With DFT-r2SCAN, we obtain for tetragonal Ca-Au-Ga compound Ca2AuGa (P4/mmm) an average volume per atom of 24.0 Å^3/atom.
Calculations on tetragonal calcium zinc germanide (CaZn6Ge2) (P4/mmm) with DFT-r2SCAN yield an average volume per atom of 16.9 Å^3/atom.
Calculations on triclinic Be4Sn4P4BiSb3 (P1) with DFT-PBEsol yield an average volume per atom of 23.4 Å^3/atom.
Calculations on In4SbSe3 (I4/mmm) with DFT-r2SCAN yield an average volume per atom of 25.8 Å^3/atom.
Calculations on Ce2Fe2O3S2 (I4/mmm) with DFT-PBEsol yield an average volume per atom of 13.6 Å^3/atom.
Calculations on tetragonal Cd4S2TeSe (I-4) with vdW-DF3-opt2 yield an average volume per atom of 28.6 Å^3/atom.
Calculations on trigonal cadmium gallium hafnium oxide (CdGa2HfO6) (P-3m1) with DFT-r2SCAN yield an average volume per atom of 11.7 Å^3/atom.
Calculations on orthorhombic Cs2Rb2TeSe (Imma) with SevenNet-0 (machine-learned potential) yield an average volume per atom of 52.2 Å^3/atom.
Calculations on monoclinic Sr5N2S2 (C2/m) with SG4 yield an average volume per atom of 24.5 Å^3/atom.
With rev-vdW-DF2, we obtain for monoclinic HfTiSnSe3S3 (Cm) an average volume per atom of 23.2 Å^3/atom.
Calculations on tetragonal Ti-Mn-Rh compound Ti4MnRh3 (P4/mmm) with DFT-r2SCAN yield an average volume per atom of 14.2 Å^3/atom.
With DFT-PBEsol, we obtain for Ba2Ru2AsPF2 (Imma) an average volume per atom of 19.7 Å^3/atom.
Calculations on K4AuBr2Cl (P2/m) with PET-OMAD-S (machine-learned potential) yield an average volume per atom of 34.4 Å^3/atom.
Calculations on SiAsS (P-1) with vdW-DF2 yield an average volume per atom of 26.2 Å^3/atom.
Calculations on BeTe (F-43m) with LC-ωPBE yield an average volume per atom of 21.7 Å^3/atom.
Calculations on monoclinic Sr-Pd-Au-Ga compound Sr2Pd3Au3Ga2 (C2/m) with DFT-PBEsol yield an average volume per atom of 20.0 Å^3/atom.
With rev-vdW-DF2, we obtain for monoclinic IrIBr2 (C2) an average volume per atom of 29.6 Å^3/atom.
Calculations on orthorhombic MgAg2SiS4 (Fmm2) with DFT-PBEsol yield an average volume per atom of 21.1 Å^3/atom.
With DFT-PBEsol, we obtain for Na2Li2ZrO4 (C2/m) an average volume per atom of 12.0 Å^3/atom.
Calculations on tetragonal barium lanthanum antimonide (BaLaSb) (I4/mmm) with HSEsol yield an average volume per atom of 37.2 Å^3/atom.
Calculations on BaSr3Ca2Tc2O12 (P-4) with DFT-r2SCAN yield an average volume per atom of 13.9 Å^3/atom.
With DFT-PBEsol, we obtain for rhombohedral Ca-Ag-Al compound Ca3Ag2Al7 (R-3m) an average volume per atom of 19.9 Å^3/atom. As measured, it has a volume of 20.31 Å³/atom (diffraction).
Calculations on orthorhombic Ta-Ti-W-Mo compound Ta2TiW3Mo10 (Pmmm) with EAM (force field) yield an average volume per atom of 16.1 Å^3/atom.
Calculations on V2Ni3 (Cmcm) with PET-OMat-S (machine-learned potential) yield an average volume per atom of 11.7 Å^3/atom.
With MEAM (force field), we obtain for tetragonal Co-Pt compound Co4Pt3 (I4/mmm) an average volume per atom of 13.1 Å^3/atom.
Calculations on hexagonal Co-Ni compound CoNi5 (P-6m2) with DFT-r2SCAN yield an average volume per atom of 10.6 Å^3/atom.
Calculations on Sc2TaCo3 (P4/mmm) with DFT-HSE06 (remark: doubtful: the cell isn't fully relaxed) yield an average volume per atom of 15.7 Å^3/atom.
Calculations on orthorhombic Sc-Au-Zn-Sn compound Sc3Au3Zn2Sn (Amm2) with DFT-PBEsol yield an average volume per atom of 18.4 Å^3/atom.
With DFT-r2SCAN, we obtain for cubic yttrium neptunium antimonide (Y3NpSb4) (Pm-3m) an average volume per atom of 30.2 Å^3/atom.
Calculations on Cs2KRbMg2Cd2Sb4 (Fmm2) with DFT (LDA) yield an average volume per atom of 33.0 Å^3/atom.
With PET-OMat-S (machine-learned potential), we obtain for Sc4Ag2ZnCd (C2/m) an average volume per atom of 20.5 Å^3/atom.
With HSE06+D3, we obtain for Sb4SeTe5 (P2/m) an average volume per atom of 31.3 Å^3/atom.